First-principles data

Crystal  Space group  System  Functional  Remark  top zone-centre optical mode [cm^-1]  observed
TaNbP2  Pmc2_1  -  PET-OMat-S (machine-learned potential)  without LO-TO splitting  422  -
BAlN2  P3m1  -  DFT (LDA)  without LO-TO splitting  1035  -
BaPbOS  R3m  -  SevenNet-l3i5+D3(BJ) (machine-learned potential)  without LO-TO splitting  293  -
NaGa4  I4/mmm  -0.5% uniaxial strain along [001]  AM05  without LO-TO splitting  259  -
TaNb2P3  Imm2  -  PET-OMat-S (machine-learned potential)  without LO-TO splitting  386  -
L12 TiPt3  Pm-3m  +1.2% equibiaxial strain in (001)  MEAM (force field)  without LO-TO splitting  303  -
InAlSb2  P-4m2  under uniaxial strain of +1% in the [100] direction  PBE+D3(BJ)  without LO-TO splitting  310  -
Sc2ZrAs2S2  Pmmm  -  SevenNet-l3i5 (machine-learned potential)  without LO-TO splitting  264  -
CoRu3Si8  Pmmm  -  MACE-MPA-0 (machine-learned potential)  doubtful: it relaxed to a cell whose proportions differ from the given one's by over 8%; without LO-TO splitting  404  -
Si2GeSn  R3m  under uniaxial strain of +1.6% in the [1-100] direction  GFN1-xTB (tight binding)  without LO-TO splitting  378  -
CuPt-ordered InGaP2  R3m  at 1.5 GPa  PET-OMat-S+D3(BJ) (machine-learned potential)  without LO-TO splitting  363  InGaP2 (alloy, F-43m) at ambient pressure: highest zone-centre phonon = 372 cm⁻¹ (infrared transmission)
AlGa3P4  P-43m  keeping the AlIn3P4 lattice  DFT (PBEsol)  without LO-TO splitting  338  -